Formula; Symmetry; Case; Functional; Remark; Result; experiment
RbLaSn2S6; P4/mmm, no. 123; -; SevenNet-l3i5 (machine-learned potential); -; volume 25.5 Å³/atom; -
ZnHgSSe; R3m, no. 160; -1% uniaxial deformation along [11-20]; PBEsol; -; volume 23.8 Å³/atom; -
MgAgB2; P-6m2; at 6 GPa; PET-OMat-S (machine-learned potential); -; volume 12.0 Å³/atom; -
Mo3Mn3Pt2; P-6m2; -; r²SCAN; -; calculated band gap 0.00 eV; -
Sn5C3Ge2; P3m1, no. 156; -; optB88-vdW; -; density of states within about 0.2 eV of the Fermi level 0.245 states/eV per atom; -
ordered Ge0.25Si0.75; P-4m2, no. 115; -; PBE; -; elastic Debye temperature 519.9 K; -
cubic GeTe; -; -; r²SCAN; -; bulk modulus 53 GPa; GeTe (R3m): bulk modulus = 49.9 GPa
Sc2InGa3N6; Cm; -; MACE-MPA-0 (machine-learned potential); -; volume 11.5 Å³/atom; -
In3V3As8; Pm, no. 6; -; PBEsol; -; volume 23.9 Å³/atom; -
CoMoSi4; Cmmm, no. 65; -; WC; -; formation energy -0.25 eV/atom; -
SrTiO3; R3m; -; rigid-ion Morse (force field); doubtful; "shear modulus (Hill average) 96.26 GPa; Young's modulus (Hill average) 242.7 GPa; elastic constant C11 255.1 GPa; elastic constant C12 125.9 GPa; elastic constant C44 125.8 GPa; Poisson's ratio (Hill average) 0.261"; "SrTiO3 (Pm-3m): Young's modulus = 285 GPa, Poisson's ratio = 0.236; SrTiO3 (perovskite, Pm-3m): shear modulus = 117 GPa (isotropic aggregate)"
TaHfS2Se2; P-6m2, no. 187; -; rev-vdW-DF2; -; "density 7.344 g/cm³; mean distance to the nearest neighbour 2.582 Å; lattice constant a 3.471 Å; lattice constant c 12.60 Å; mean distance from the Hf site to its 6 nearest neighbours 2.648 Å"; -